Calculated properties

We ran DFT (r2SCAN) on TiAl3-type Ni3Ta and found that its E_form is -0.3 eV atom⁻¹.

When a neutral barium monovacancy (10-fold site) in Ba2S3Zn (space group Pnma) (periodic cell with 48 atoms) is calculated with r²SCAN+rVV10 (remark: doubtful: the moment doesn't fit the electron count, so bands are partly filled on this k-mesh), the total magnetization of the cell is 1.809 μB and the largest local spin magnetic moment μ_spin is 0.142 μB.

We ran hybrid DFT (HSE06) on Pd2Al (space group I4/mmm) and found that its electronic density of states near the Fermi level (within about 0.2 eV) is 0.252 states/eV per atom and its ⟨vF⟩ is 9.483 10⁵ m/s.

When Li substituting for Hf in Co2HfSi2 (space group I4/mmm) (1 in 5) is calculated with DFT (LDA) (remark: doubtful: it includes the strain energy of another functional's geometry), the substitution energy is 2.1 eV.

We ran SOGGA on Co8ScTi3 (space group R3m) (remark: doubtful: it includes the strain energy of another functional's geometry) and found that its E_form is -0.3 eV atom⁻¹.

We ran DFT-PBEsol on As4Fe3Mn8Ni (space group P-43m) (remark: doubtful) and found that its calculated VBM–CBM gap is 0.0 eV.

When melilite-type Eu2MgO7Si2 is calculated with DFT-PBEsol, the electronic density of states near the Fermi level (within about 0.4 eV) is 1.415 states/eV per atom, the spin polarisation near the Fermi level is 99.26 % and the largest local spin magnetic moment μ_spin is 6.776 μB.

We ran hybrid DFT (HSE06) on Ti2Co3Ge (space group P63/mmc) and found that its electronic density of states near the Fermi level (within about 0.4 eV) is 0.605 states/eV per atom.

When the Co3Rh2(10-11) surface (space group R-3m) (8.9 Å thick film) is calculated with DFT (r2SCAN), the calculated VBM–CBM gap is 0.0 eV.

When the CHf2N2Nb2(100) surface (space group Imm2) (4.4 Å thick film) is calculated with DFT (r2SCAN), the electronic density of states near the Fermi level (within about 0.2 eV) is 0.414 states/eV per atom.

When a neutral Nb-on-Zr antisite in ZrTi3NbN5 (space group R3m) (40-atom cell) is calculated with DFT (r2SCAN), the avg. 1NN radial relaxation around the defect (+ outward, − inward) is -0.009 Å.

We ran DFT (r2SCAN) on MgZn3S4 (space group P3m1) and found that its calculated max. energy gap near EF is 2.789 eV and its calculated energy gap between occupied and unoccupied states is 2.789 eV. When Zn0.75Mg0.25S (alloy, P63mc) is measured, the band gap is 3.95 eV (film, 300 K, optical transmission).

When GaRh2SiY (space group P4/nmm) is calculated with hybrid DFT (HSE06), the electronic density of states near the Fermi level (within about 0.2 eV) is 0.469 states/eV per atom.

We ran BEEF-vdW on a neutral Kr interstitial in NaGeP (space group P3m1) (72-atom cell, from the pure elements) (remark: doubtful: it includes the strain energy of another functional's geometry) and found that its formation energy is 3.0 eV.

When a neutral S vacancy (site 5 of 8) in TaWMo2S8 (space group Pm) (24-atom cell, from the pure elements) is calculated with rVV10, the formation energy is 3.3 eV.

We ran DFT-PBEsol on Ti2ZnAl (space group P4/mmm) and found that its electronic density of states near the Fermi level (within about 0.4 eV) is 0.926 states/eV per atom.